IrCu [P-6m2]
functional: PBE
density: 15.67 g/cm3
average distance from each atom to its closest neighbor: 2.669 Å
cell length a: 2.683 Å
cell length c: 4.346 Å
⟨d⟩ from the Ir site to its 12 NNs: 2.676 Å

Mg3CuO4 [P2/m]
functional: SevenNet-0 (machine-learned potential)
ΔEf: -2.14 eV atom⁻¹

LaAlSi [I4_1md], +1% biaxial strain in the (001) plane
functional: PBE
relative change in the (001) interplanar spacing: -0.547 %

Ru4IrNi3 [Fmm2], -3% biaxial strain in the (010) plane
functional: PET-OMat-S (machine-learned potential)
energy relative to the unstrained structure: 38.59 meV atom⁻¹
mean in-plane stress σ∥ (positive = tensile): -17.24 GPa

antiperovskite Ca3PbO
functional: revPBE+D3(BJ)
cell volume per atom: 22.1 Å3/atom
experimental value: volume 22.77 Å³/atom (diffraction)

Al2SiO5 [C2/c]
functional: optB88-vdW
remark: doubtful: it includes the strain energy of another functional's geometry
total energy with respect to the P-1 structure: 58.52 meV atom⁻¹

Ruddlesden–Popper KLaTiO4, +1.6% biaxial strain in the (001) plane
functional: r²SCAN
relative change in the (001) interplanar spacing: -1.722 %

In2YAl3N6 [Cm], -1% biaxial strain in the (001) plane
functional: PBEsol
cell length a: 12.22 Å
lattice parameter b: 3.310 Å
cell length c: 7.902 Å
density: 5.168 g/cm3
average distance from each atom to its closest neighbor: 1.955 Å
shortest center-to-vertex distance in the Y coordination polyhedron: 2.156 Å

MoSTe [P3m1], +1.5% biaxial strain in the (0001) plane, other dimensions held
functional: LDA
average DOS within approximately ±0.4 eV of the Fermi level: 0.129 states/eV per atom

Ti2NbVO8 [Cm], +1% biaxial strain in the (001) plane
functional: PBEsol
longest center-to-vertex distance in the Ti coordination polyhedron: 2.167 Å
relative change in the (001) interplanar spacing: -0.720 %

Fe3Co4Ni2Si3 [P-3m1], +2% biaxial strain in the (0001) plane
functional: optB88-vdW
average DOS within approximately ±0.4 eV of the Fermi level: 0.947 states/eV per atom
spin polarization near the Fermi level: -52.82 %
maximum atom-resolved spin moment: 2.750 Bohr magnetons

cubic SrNbO3, -1% uniaxial strain along [110]
functional: PET-OMAD-S (machine-learned potential)
energy relative to the unstrained structure: 0.694 meV atom⁻¹
axial stress under uniaxial loading (tensile positive): -1.693 GPa

Pd3Ga2Sn2 [Cm]
functional: PBE
average DOS within approximately ±0.2 eV of the Fermi level: 0.418 states/eV per atom

Hf2VN3 [P-3m1], +2.4% biaxial strain in the (11-20) plane
functional: r²SCAN
cell length a: 3.186 Å
cell length c: 15.27 Å
density: 11.40 g/cm3
average distance from each atom to its closest neighbor: 2.173 Å
shortest center-to-vertex distance in the V coordination polyhedron: 2.027 Å
relative change in the (11-20) interplanar spacing: -2.155 %

ordered W0.5Mo0.5N [P-3m1], +0.5% uniaxial strain along [0001]
functional: rSCAN
calculated band gap: 0.00 eV

magnesium metasilicate [Imm2], started as Imm2
functional: SevenNet-0 (machine-learned potential)
ΔEf: -2.60 eV atom⁻¹
experimental value: MgSiO3 (I): formation enthalpy -1548.9 kJ/mol (298.15 K, HF solution calorimetry)

ordered Ga0.5Al1.5O3 [R3]
functional: PBE
B0: 222 GPa

Pb2SnS2Se [Imm2], -3% biaxial strain in the (001) plane
functional: LDA
energy relative to the unstrained structure: 17.84 meV atom⁻¹
mean in-plane stress σ∥ (positive = tensile): -4.015 GPa

Cu2AlSe2 [I4/mmm], on the lattice of Cu2TlSe2
functional: PBEsol
softest optical mode frequency at q = 0 (negative if unstable): -90.96 1/cm

RbSn2AsBr2 [P-6m2]
functional: r²SCAN
C44: 17.32 GPa
Poisson's ratio νH in the Hill approximation: 0.323
polycrystalline longitudinal elastic wave velocity vl: 3.119 km/s
transverse elastic wave velocity in the polycrystal: 1.594 km/s
elastic-constant Debye temperature TD: 166.8 K

SnSb2Te4, sheet, +1.5% biaxial strain in its plane
functional: HSE06@PBE
calculated band gap: 0.85 eV

MoSeTe, 2D form
functional: r²SCAN
CBM depth below vacuum: 3.89 eV

antimony selenide [Pnma], +2% biaxial strain in the (100) plane
functional: LDA
reciprocal of the direction-averaged inverse hole effective mass: 0.402 mₑ
energy relative to the unstrained structure: 5.116 meV atom⁻¹
mean in-plane stress σ∥ (positive = tensile): 1.527 GPa

ordered Si0.5Ge0.5 [Ama2]
functional: Tersoff (force field)
softest optical mode frequency at q = 0 (negative if unstable): 125.8 1/cm

Ga2S2Te [I4_1md], at 4 GPa
functional: PET-OMat-S+D3(BJ) (machine-learned potential)
softest optical mode frequency at q = 0 (negative if unstable): 42.76 1/cm

face-centered cubic copper, -0.8% biaxial strain in the (001) plane
functional: PBE
average DOS within approximately ±0.2 eV of the Fermi level: 0.304 states/eV per atom
Fermi velocity averaged over the Fermi surface: 10.89 10⁵ m/s
energy relative to the unstrained structure: 0.837 meV atom⁻¹
mean in-plane stress σ∥ (positive = tensile): -1.169 GPa

germanium monosulfide, 2D form, -0.8% uniaxial strain in its plane, at right angles to a shortest lattice vector
functional: HSE06@PBE
ionization potential (IP): 4.83 eV

ordered Hf0.5Zr0.5Se2 [C2/m]
functional: PBE
calculated band gap: 0.16 eV

ReMoO6 [P4/mmm], at 2.5 GPa
functional: r²SCAN
cell volume per atom: 13.4 Å3/atom

B4PAs2Sb [Pmm2]
functional: GFN1-xTB (tight binding)
remark: without LO-TO splitting
top zone-centre optical mode: 735 1/cm

delafossite CuRhO2 [R-3m], +0.8% uniaxial strain along [1-100]
functional: PBEsol
remark: doubtful
electron effective mass: 0.53 mₑ

Ti2PbCN2 [P3m1]
functional: MACE-MPA-0 (machine-learned potential)
C44: 0.91 GPa